First-principles data

crystal, space group, case, observed, functional, remark, result
Mg4AsPN6, Cm, -, -, AFQMC, -, cohesive energy of the solid 4.396 eV/atom
A15 PtCr3, -, -, volume = 13.08 Å³/atom (diffraction), PET-MAD-S 1.6 (machine-learned potential), -, volume per atom 12.5 A^3/atom
SnLaSbO6, P312, -, -, DFT (r2SCAN), -, formation energy -2.35 eV/atom
Ba3OTe2, P-3m1, -, -, WC, -, harmonic average of the effective mass of holes over crystal directions 0.435 m_e
AlLaSe2, Pmn21, -, -, DFT (PBEsol), -, lowest zone-center optical phonon frequency (negative if imaginary) 71.09 cm^-1; average electronic part of the relative permittivity 14.22; n_∞ (orientational average) 3.771
Na2Mg2PAs, P4mm, -, -, PET-MAD-S 1.6 (machine-learned potential), -, bulk modulus B 40 GPa
ordered In0.5Ga0.5N, R-3m, -, -, DFT (r2SCAN), "doubtful: the pseudopotential, basis or grid may have caused an error", lowest zone-center optical phonon frequency (negative if imaginary) 136.2 cm^-1
Mg2SrP2, P-3m1, "uniaxial [0001] strain of +2.4%, laterally clamped", -, DFT (r2SCAN), -, mean nearest-neighbour distance 2.714 Å; shortest Mg–X distance (X in the first shell) 2.597 Å; d_max from Mg to its first coordination shell 2.670 Å
TiIr2Au, P4/mmm, -, -, DFT (r2SCAN), -, resistivity ρ at 300 K 22.8 μΩ·cm
Pd2Ni3Co, P2/m, -, -, HISS, doubtful: the cell isn't fully relaxed, calculated energy gap 0.00 eV
GaCu2Mg, P4/mmm, [100]–[001] shear strain: +3.6%, -, r2SCAN+D3(BJ), -, density of states within about 0.2 eV of the Fermi energy 0.236 states/eV per atom; mean Fermi speed 11.30 10⁵ m/s; E_strain 4.184 meV atom⁻¹; σ_shear 2.735 GPa
RbKNa2Se2, P4mm, -, -, DFT (r2SCAN), -, crystal density 3.028 g/cm^3; mean nearest-neighbour distance 3.080 Å; a-axis length 4.811 Å; c 7.784 Å; average of the 4 shortest interatomic distances from the Na site 2.923 Å
TaNi, P4/nmm, -, -, DFT (PBEsol), -, second-order elastic constant C13 180.7 GPa; second-order elastic constant C33 341.7 GPa; second-order elastic constant C44 110.4 GPa; Poisson's ratio (Hill) 0.332; v_L (polycrystal) 4.949 km/s; transverse elastic wave velocity in the polycrystal 2.482 km/s
Cu2VTeS3, Cm, -0.75% biaxial strain in the (001) plane, -, r2SCAN+D3(BJ), -, density of states within about 0.2 eV of the Fermi energy 0.556 states/eV per atom; E_strain 0.676 meV atom⁻¹; half-trace of the in-plane stress tensor (compression negative) -0.657 GPa
ScLi2RbSb2, P-3m1, -, -, MACE-MPA-0 (machine-learned potential), without LO-TO splitting, highest-frequency Γ mode without LO–TO splitting 386 cm^-1
hexagonal moly disilicide, -, (10-10)-plane biaxial strain: +1.2%, unstrained MoSi2 (I4/mmm): volume = 13.42 Å³/atom (diffraction), DFT (PBEsol), -, volume per atom 13.5 A^3/atom
PbYAgS2Se, Cmcm, -, -, DFT (r2SCAN), -, "calculated direct gap E_g,dir 1.940 eV"
InZnZrHf, I4/mmm, at p = 10 GPa, -, hybrid DFT (HSE06), -, density of states within about 0.2 eV of the Fermi energy 0.580 states/eV per atom
ordered In0.5Al0.5ScSb2, R3m, -, -, DFT (r2SCAN), -, volume per atom 34.0 A^3/atom
TlCsO2, R3m, -, -, DFT (PBEsol), -, formation energy -1.01 eV/atom
CuZnAu4Cd2Ba2, C222, -, -, HISS, -, calculated energy gap 0.00 eV
1T-TiTe2, P-3m1, +1.5% shear strain between [1-100] and [11-20], -, DFT-LDA, -, lowest zone-center optical phonon frequency (negative if imaginary) 103.1 cm^-1
Au2YCaGe2, P-3m1, -, -, HSEsol, -, second-order elastic constant C33 76.68 GPa; second-order elastic constant C44 41.74 GPa; Poisson's ratio (Hill) 0.262; v_L (polycrystal) 3.955 km/s; transverse elastic wave velocity in the polycrystal 2.248 km/s; Debye temperature Θ_D from the average sound velocity 269.6 K
La2Au3Ga, Pmm2, on the lattice of Sr2Au3Ga, -, r2SCAN+rVV10, -, density of states within about 0.2 eV of the Fermi energy 0.641 states/eV per atom
YAgCa2, P4mm, cell parameters taken from Ca2MgY, -, DFT (PBEsol), -, resistivity ρ at 300 K 53.5 μΩ·cm
Au2Ta, I4/mmm, -, -, HISS, -, lowest zone-center optical phonon frequency (negative if imaginary) 123.0 cm^-1
NbInMg2O6, R3, -, -, MACE-MPA-0 (machine-learned potential), -, volume per atom 11.7 A^3/atom
Nb2ZrN, P4/nmm, -, -, DFT (PBEsol), -, volume per atom 15.0 A^3/atom
AgSr2LiSb2, P-6m2, -, -, AM05, doubtful: the gap is so narrow that the bands may be inverted, harmonic average of the effective mass of holes over crystal directions 0.092 m_e
InAgNi, F-43m, -, -, MS2, -, formation energy 0.15 eV/atom
ordered Cd0.5Zn0.5PbSb0.5P1.5, P1, at p = 8 GPa, -, DFT (PBEsol), -, density of states within about 0.2 eV of the Fermi energy 0.047 states/eV per atom
Ta2ScLaO8, C2, "-3% biaxial strain in (100), no Poisson relaxation", -, hybrid DFT (HSE06), -, calculated energy gap 5.41 eV